crystal	space group	system	functional	result	measured
Ca3Cu2Pb2As4	P-3m1, No. 164	-	r2SCAN meta-GGA	theoretical Eg 0.0 eV	-
CeNi2As2	P4/nmm	-	r2SCAN meta-GGA	volume per atom 17 A^3/atom	-
HfB (hafnium monoboride)	Cmcm, No. 63	(010) slab	r2SCAN+rVV10	specific surface energy 2.2 J/m²	-
Sr4Ga6O12Se	I-43m, No. 217	-	HSE06 hybrid DFT	theoretical Eg 3.5 eV	-
Ni3Al7	Im-3m, No. 229	-	r2SCAN meta-GGA	volume per atom 14 A^3/atom	-
Pd4SiAs	Pnma	-	r2SCAN meta-GGA	theoretical Eg 0.0 eV	-
ScIr2O6	P-31m	-	r2SCAN meta-GGA	magnetization 0.00 T; abs((N_↑ − N_↓)/(N_↑ + N_↓)) at EF 0.00 %; min(E_non-FM) − EFM -15 meV per magnetic atom	-
Cu8Ga7MoO16	P1, No. 1	-	r2SCANh	volume per atom 12 A^3/atom	-
Ag2ZnGeSe4	I-4	(100) surface	r2SCAN+rVV10	specific surface energy 0.6 J/m²	-
Cu2MgGeTe3S	Cm	(010) surface, against: water	band alignment (HSE06, as a correction to r2SCAN+rVV10)	HSE06 driving force for photocatalytic H₂ evolution at pH 7 -0.38 eV; HSE06 driving force for water oxidation at pH 7 0.35 eV; limiting driving force for water splitting at pH 7 (HSE06) -0.38 eV	-
NaBaGaS3	Pnma	-	HSE06 hybrid DFT	theoretical minimum direct band gap 3.62 eV; D_calc 3.56 g/cm³; E_compound − E_competing phases -25 meV atom⁻¹	-
LuGaGe2	P4/mmm, No. 123	-	r2SCAN meta-GGA	B0 82 GPa	-
Tl4V2O7	P-3m1	-	an optimally tuned hybrid (PBE-based, with a spin-orbit correction)	theoretical lowest direct band gap minus fundamental band gap from the optimally tuned hybrid 0.02 eV	-
(2-1-13)-oriented HfZr3O surface	R-3, No. 148	-	r2SCAN meta-GGA	specific surface energy 2.0 J/m²	-
rhombohedral elemental phosphorus	-	-	vdW-DF3-opt2	volume per atom 16 A^3/atom	P (Cmce): volume 19.03 Å³/atom (293 K, diffraction)
NdDy	R3m, No. 160	-	r2SCAN+rVV10	volume per atom 33 A^3/atom	-